Comparing methods with experiment: transverse speed of sound

cubic perovskite RbCoF3. Calculations give 2.95 km/s with r2SCAN+U. Measurements give 2.888 km/s (perovskite (cubic), 295 K, Hill average from single-crystal constants, ultrasonic pulse).

corundum-type V2O3 (R-3c). Calculations give 4.36 km/s with rev-vdW-DF2, 4.78 km/s with DFT-PBEsol, 4.25 km/s with DFT-r2SCAN, 4.5 km/s with SCAN, 4.38 km/s with DFT-PBE, 4.34 km/s with RPBE, 4.51 km/s with DFT (LDA) and 4.27 km/s with PBE+U. Experiment gives 4.058 km/s (α-Al2O3 type (trigonal), single crystal, 273 K, Hill average, ultrasonic pulse).

Fe3Al2Si3 (P-1). Calculations give 5 km/s with DFT-r2SCAN. Measurements give 4.53 km/s (polycrystal, 98% dense, ultrasonic sing-around).

rock-salt NaF (Fm-3m). Calculations give 3.38 km/s with revPBE+D3, 3.369 km/s with PW91, 3.323 km/s with DFT-PBE, 3.321 km/s with PBE+D3(BJ), 3.115 km/s with MACE-MPA-0+D3(BJ) (machine-learned potential), 3.51 km/s with DFT-r2SCAN, 3.408 km/s with rev-vdW-DF2 and 3.372 km/s with DFT-PBEsol. Measurements give 3.33 km/s (isotropic speed), 3.34 km/s (rock salt, polycrystal) and 3.323 km/s (NaCl structure, polycrystal, derived from elastic constants and density, VRH average).

orthorhombic GdScO3. Calculations give 3.65 km/s with DFT-r2SCAN, 3.545 km/s with DFT-PBEsol and 3.369 km/s with SevenNet-l3i5+D3(BJ) (machine-learned potential). In the lab it is 3.554 km/s and 3.55 km/s (averaged as for a polycrystal, from the elastic constants).

Ba2YCu3O7 (Pmmm). Calculations give 3.08 km/s with DFT-PBEsol, 3.23 km/s with r2SCAN+D3, 3.19 km/s with DFT (LDA), 3.07 km/s with vdW-DF3-opt2, 3.03 km/s with PBE+D3, 3.19 km/s with DFT-r2SCAN, 2.94 km/s with DFT-PBE and 3.03 km/s with revPBE+D3. Experiment gives 2.6 km/s (ceramic, 300 K).

hcp Co. Calculations give 2.682 km/s with SevenNet-0 (machine-learned potential), 3.67 km/s with DFT (LDA), 3.51 km/s with optB86b-vdW, 2.937 km/s with DFT-r2SCAN, 3.45 km/s with OFR2, 3.41 km/s with DFT-PBE, 3.573 km/s with DFT-PBEsol and 3.6 km/s with revPBE+D3. Experiment gives 3000 m/s, or 3 km/s, 3.04 km/s, 3037 m/s, or 3.037 km/s (hcp, polycrystal) and 3.1 km/s (293 K).

normal spinel Mg2TiO4. Calculations give 4.94 km/s with DFT-r2SCAN, 4.767 km/s with DFT-PBEsol and 4.521 km/s with PET-OMat-S (machine-learned potential). Measurements give 4.67 km/s (spinel, polycrystal).

cubic RbCdF3. Calculations give 2.214 km/s with DFT-PBEsol, 2.267 km/s with LDA+U, 2.189 km/s with SevenNet-0 (machine-learned potential) and 2.318 km/s with DFT-r2SCAN. Measurements give 2.274 km/s (cubic perovskite, 298 K, Hill average of single-crystal elastic constants, ultrasonic pulse).

orthorhombic perovskite ScAlO3. Calculations give 5.066 km/s with SevenNet-0 (machine-learned potential), 5.517 km/s with DFT-HSE06, 5.54 km/s with r2SCAN, from the elastic constants, 5.356 km/s with DFT-PBEsol and 5.537 km/s with DFT-r2SCAN. Measurements give 5.72 km/s (perovskite, isotropic aggregate value).

D022 VPd3 (I4/mmm). Calculations give 2.68 km/s with DFT-r2SCAN. In the lab it is 2.66 km/s (by ultrasonic measurement, on a polycrystal).

ferroelectric LiTaO3 (R3c). Calculations give 3.42 km/s with vdW-DF2, 3.19 km/s with RPBE, 3.47 km/s with optB86b-vdW, 3.51 km/s with DFT (LDA), 3.33 km/s with BEEF-vdW, 3.532 km/s with DFT-r2SCAN, 3.449 km/s with PET-MAD-S 1.6 (machine-learned potential) and 3.369 km/s with DFT-PBE. In the lab it is 3.6 km/s and 3.514 km/s (trigonal, 298 K, Hill average of measured adiabatic single-crystal elastic constants).